DFT results

formula	space group	case	functional	remark	result	experimental value
V$_4$AuSiC$_2$	P$\bar{6}$m2, No. 187	-	PET-MAD-S 1.6 (machine-learned potential)	-	heat of formation -0.53 eV per atom	-
NiPd	R-3m	on the lattice of NiCu	r2SCAN	-	lowest zone-center optical phonon frequency (negative if imaginary) 89.88 cm-1	-
TiCuZn	P4mm, No. 99	using the TiRhZn cell parameters	HISS	-	density of states N(E) averaged over approximately E$_F$ ± 0.2 eV 0.312 states/eV per atom; DOS spin polarization near E$_F$ -1.48 %; largest single-site spin moment (m$_{max}$) 1.171 μ_B	-
Ta$_2$Mo$_2$Se$_5$Te$_3$	P3m1, No. 156	-	r2SCAN+rVV10	-	cell volume per atom 23.3 A^3/atom	-
KMnF$_2$Cl$_2$	P4/mmm, No. 123	-	PET-OMat-S (machine-learned potential)	-	cell volume per atom 21.3 A^3/atom	-
In5AlAs2Sb4	P3m1	-	r2SCAN+SOC	-	cell volume per atom 31.9 A^3/atom	-
ScSbO4	C2/m	-	HSE06	-	lowest zone-center optical phonon frequency (negative if imaginary) 106.1 cm-1	-
Rb$_2$Cu$_2$HfS$_4$	C222, No. 21	-	AM05	doubtful: it includes the strain energy of another functional's geometry	heat of formation -1.01 eV per atom	-
YPdP	P6$_3$/mmc, No. 194	-	WC	-	B$_0$ 125 GPa	-
MgGeN$_2$	I$\bar{4}$2d, No. 122	(110) biaxial strain, ε = -2.4%	PBEsol	-	cell volume per atom 11.4 A^3/atom	-
MgAuP	P4/nmm	-	LDA	-	calculated E$_g$ 0.00 eV	-
Pd$_3$SnSe$_5$	R3, No. 146	-	HSE06	-	heat of formation -0.33 eV per atom	-
MgCN$_2$	R$\bar{3}$m, No. 166	-	PBEsol	-	lowest zone-center optical phonon frequency (negative if imaginary) 255.1 cm-1	-
ZrWVN$_2$	Cc, No. 9	-	PBEsol	-	density of states N(E) averaged over approximately E$_F$ ± 0.2 eV 0.494 states/eV per atom; Voigt–Reuss–Hill shear modulus 134.2 GPa; modulus of elasticity (Hill average) 348.3 GPa; polycrystalline Poisson's ratio ν (Hill average) 0.298; polycrystalline longitudinal sound velocity 6.767 km/s; polycrystalline transverse sound velocity 3.628 km/s	-
MgGe$_3$S$_2$Se$_2$	R$\bar{3}$m, No. 166	-	HSE06	doubtful	CBM effective mass 0.27 m₀	-
Zr$_2$Ge	I4/mcm, No. 140	-	LAK	doubtful: it includes the strain energy of another functional's geometry	heat of formation -0.75 eV per atom	-
RuCu$_4$Al$_3$	P3m1, No. 156	-	MACE-MPA-0 (machine-learned potential)	without LO-TO splitting	maximum zone-center phonon frequency (no LO-TO splitting) 314 cm-1	-
NbMoN	P4/nmm, No. 129	(001) biaxial strain, ε = +2%	r2SCAN	-	lowest zone-center optical phonon frequency (negative if imaginary) 133.9 cm-1	-
Be$_3$Zn$_3$S$_5$Se	P3m1, No. 156	-	HSE06	-	calculated E$_g$ 3.05 eV	-
Cu$_2$SnSiO$_6$	Pmm2, No. 25	-	HSE06	not the ground state; without LO-TO splitting	maximum zone-center phonon frequency (no LO-TO splitting) 1007 cm-1	-
BaCaNi	P2$_1$/m, No. 11	uniaxial [100] strain of -1%	r2SCAN	-	lowest zone-center optical phonon frequency (negative if imaginary) 46.15 cm-1	-
SnGe$_8$Pb$_3$	Pmm2, No. 25	-	PBEsol	-	largest Ge–ligand distance in the first coordination shell 2.708 Å	-
CrAu$_5$	C2/m, No. 12	-	PBEsol+DMFT	not the ground state	largest long-lived d-shell local moment in the paramagnetic state 4.484 μ_B; maximum equal-time d-shell moment 4.546 μ_B	-
Mg$_2$Cd$_3$S$_5$	R3m, No. 160	+1.5% biaxial (0001) strain at constant perpendicular cell length	HSE06	-	calculated E$_g$ 2.63 eV	-
Rb$_2$TlPO$_4$	Imm2, No. 44	using the K$_2$TlPO$_4$ cell parameters	PBEsol	without LO-TO splitting	maximum zone-center phonon frequency (no LO-TO splitting) 1011 cm-1	-
Y$_2$ZnGeO$_6$	R3, No. 146	-	PBEsol	-	static dielectric constant ε$_0$ 17.6	-
Cd3STe2	Imm2	-1% biaxial strain in the (001) plane	HSE06	-	largest Te–ligand distance in the first coordination shell 2.836 Å; ε$_⊥$ (normal to the (001) plane) 1.345 %	-
YSF	Pnma, No. 62	-	r2SCAN+D3(BJ)	without LO-TO splitting	maximum zone-center phonon frequency (no LO-TO splitting) 471 cm-1	-
Ga$_2$AlNP$_2$	Imm2, No. 44	(001) biaxial strain, ε = -2%	PBEsol on HSE06 bands with spin–orbit coupling	doubtful	μ$_p$ (∥ strained plane, avg., 300 K) 217.8 cm2/V·s	-
Sc$_2$Pd$_3$In$_2$	R$\bar{3}$m, No. 166	-	HSE12s	-	cell volume per atom 19.2 A^3/atom	-
ZrNiSi$_4$	R$\bar{3}$m, No. 166	-	HSE12s	doubtful: the average over energy may be far from the value at the Fermi level itself, and can even change the other way	density of states N(E) averaged over approximately E$_F$ ± 0.2 eV 0.227 states/eV per atom	-
wurtzite BP	P63mc	-	GW (G₀W₀@HSE06)	-	calculated E$_g$ 1.98 eV	BP (F-43m): band gap 2.2 eV (powder, optical spectroscopy)